Q: What does rVV10 give for TlMoOCl4 [C2, No. 5] (+1.5% equibiaxial strain in (100), other strain components zero)?
A: The largest spin moment on one atom is 0.456 μB, the energy relative to the unstrained cell is 1.900 meV/atom and the mean in-plane stress, positive in tension is 0.806 GPa.

Task: estimate the HISS result for CuCs3F6 [P-1, No. 2] (pressure: 4 GPa).
Answer: largest spin moment on one atom 1.355 μB

Task: estimate the GGA-PBEsol result for BaSrLaRuO6 [R3] (-1.5% uniaxial strain along [11-20]) (remark: not the ground state).
Answer: largest spin moment on one atom 1.667 μB, energy relative to the unstrained cell 0.431 meV/atom and uniaxial stress, positive in tension 0.099 GPa

Q: What does HSE06+D3(BJ) give for Hf2TaVS4Se4 [C2/m]?
A: The largest spin moment on one atom is 1.837 μB.

Task: estimate the PBEsol+SOC result for FeNaO6Br [P312, No. 149] (in the unit cell of NaFeO6I).
Answer: largest spin moment on one atom 1.748 μB and largest orbital moment on one atom, in size 0.001 μB

Q: What does r²SCAN give for Fe2As2O7 [C2/m, No. 12] (in the unit cell of Fe2P2O7)?
A: The largest spin moment on one atom is 3.510 μB.

Q: What does LDA give for MnZrF6 (manganese hexafluorozirconate) [R-3, No. 148] (in the unit cell of MnVF6)?
A: The largest spin moment on one atom is 4.817 μB.

Task: estimate the HSE result for TiWS2Te2 [P-6m2].
Answer: largest spin moment on one atom 0.069 μB

Q: What does PBEsol+SOC give for FeBaSeO6 [P312, No. 149] (in the unit cell of BaFeTeO6) (remark: doubtful)?
A: The largest spin moment on one atom is 1.783 μB.

Q: What does GGA-PBEsol give for MnGa2S4 (manganese gallium sulfide) [I-4, No. 82] (-3% equibiaxial strain in (001))?
A: The largest spin moment on one atom is 4.051 μB, the energy relative to the unstrained cell is 6.470 meV/atom and the mean in-plane stress, positive in tension is -1.721 GPa.

Q: What does PBEsol+SOC give for CoK2F2Br2 [C2/m, No. 12]?
A: The largest spin moment on one atom is 2.539 μB and the largest orbital moment on one atom, in size is 0.191 μB.

Q: What does GGA-PBEsol give for stannite CoCu2GeSe4?
A: The largest spin moment on one atom is 1.787 μB.

Task: estimate the PBEsol+SOC result for wolframite-type nickel(II) molybdate [P2/c, No. 13] (remark: not the ground state).
Answer: largest spin moment on one atom 1.513 μB and largest orbital moment on one atom, in size 0.155 μB
When NiMoO4 (C2/m) is measured, the ordered moment is 1.62 μB (for Ni, 1.5 K, neutron powder diffraction).

Q: What does MS-PBEl give for FeAsS4 [C2/m] (remark: not the ground state)?
A: The largest spin moment on one atom is 1.048 μB.

Q: What does r²SCAN give for MnO (manganous oxide) [P6_3mc, No. 186] (in the unit cell of CdO)?
A: The largest spin moment on one atom is 4.394 μB.
In experiments on unstrained MnO (Fm-3m), the ordered moment is 5 μB (for Mn, neutron diffraction).

Q: What does LDA give for PdNiMnO6 [P312, No. 149]?
A: The largest spin moment on one atom is 2.351 μB.